Calculated properties

* BaSrSn2N4 (I-4): vdW-DF-cx volume per atom 18 Å^3/atom
* CaMgPd₂O₆ (Amm2, #38): DFT (r2SCAN) (remark: without LO-TO splitting) top zone-centre optical mode 685 cm-1
* Ca4ZnO5 (I4): rigid-ion Morse (force field) volume per atom 13 Å^3/atom
* Bi₃SbSe₃Te₃ (R3m, #160): r2SCAN+rVV10 ΔEf -0.3 eV/atom
* Na2CdCl4 (Cmmm): DD-RSH-CAM calculated lowest direct bandgap 7.624 eV
* Ba3Lu2S6 (I4/mmm): DFT (r2SCAN) a 5.076 Å, lattice parameter c 25.06 Å, volumetric mass density 4.908 g/cm3, average nearest-neighbour interatomic distance 2.698 Å
* NiSi (Pmmn): DFT (PBEsol) (remark: without LO-TO splitting) top zone-centre optical mode 416 cm-1; vs expt.: NiSi (Pnma): highest zone-centre phonon = 398 cm⁻¹ (film, Raman scattering at room temperature)
* CaMg₂Au₃ (P4/mmm, #123): hybrid DFT (HSE06) ΔEf -0.6 eV/atom
* Na₃TeF (Pm-3m, #221), ε_biax = -1.6% in the (001) plane: DFT (r2SCAN) (remark: without LO-TO splitting) top zone-centre optical mode 275 cm-1
* ordered Cd₀.₇₅Zn₀.₂₅Te₀.₇₅S₀.₂₅ (Pmm2, #25), under uniaxial strain of -1% in the [001] direction: DFT (r2SCAN) lowest optical phonon frequency at Γ (imaginary shown as negative) 31.66 cm-1
* HgO (P3221): r2SCAN+D3(BJ) ΔEf -0.4 eV/atom; vs expt.: formation enthalpy = -89.54 kJ/mol (red hexagonal)
* CoAlSi (P2₁/m, #11), at a pressure of 3 GPa: MS-B86bl D(E) averaged from about 0.2 eV below to about 0.2 eV above EF 0.460 states/eV per atom